Calculated properties

compound	symmetry	system	method	remark	result	expt.
Hf2TiTaN4	I-4m2, tetragonal	-	RPBE	-	D(E) averaged from about 0.2 eV below to about 0.2 eV above EF 0.424 states/eV per atom	-
MAX-phase Ti2AlN	-	external pressure of 15 GPa	PBEsol	-	relative volume change -7.426 %	-
PbTiSe3	P4mm, tetragonal	-	LAK	-	formation energy from the elements -0.85 eV atom⁻¹	-
rock-salt PbTe	Fm-3m	-	PBEsol	-	ρ 8.311 g/cc; avg. NN distance rNN 3.222 angstrom; cell length a 6.444 angstrom; average nearest-neighbor distance at the 6-coordinate Pb site 3.222 angstrom	density 8.2 g/cm³ (altaite, specific gravity), a = 6.438 Å (altaite, B1)
rock-salt ScN	Fm-3m, cubic	-	PBEsol	-	D(E) averaged from about 0.2 eV below to about 0.2 eV above EF 0.029 states/eV per atom	-
TaAgCo2	P4/mmm, tetragonal	-	LDA	-	mean Fermi speed 4.282 10⁵ m/s	-
CaCd	Pm-3m, cubic	at the lattice parameters of SrCd	PBEsol	-	dimensionless electron–phonon coupling λel-ph 0.479; electron mean free path λ (300 K) 7.237 nm	-
rhombohedral KNbO3	R3m	-	LAK	-	G_VRH 39.70 GPa; E_Hill 106.7 GPa; elastic constant C11 218.7 GPa; elastic constant C12 78.87 GPa; elastic constant C13 54.58 GPa	-
sphalerite-type CdTe	-	-	PBEsol	without LO-TO splitting	highest optical phonon frequency at Γ 142 cm-1	highest zone-centre phonon 141 cm⁻¹ (Raman scattering)
TiTaNbAl5	P4/mmm	-	PET-OMAD-S (machine-learned potential)	-	formation energy from the elements -0.31 eV atom⁻¹	-
Cu3AlGa2O6	C2/m, monoclinic	-	r2SCANh	-	theoretical band gap 2.50 eV	-
B3 BeTe	-	-0.5% uniaxial strain parallel to [111]	PBEsol	-	theoretical band gap 1.74 eV	unstrained BeTe (F-43m): band gap 2.8 eV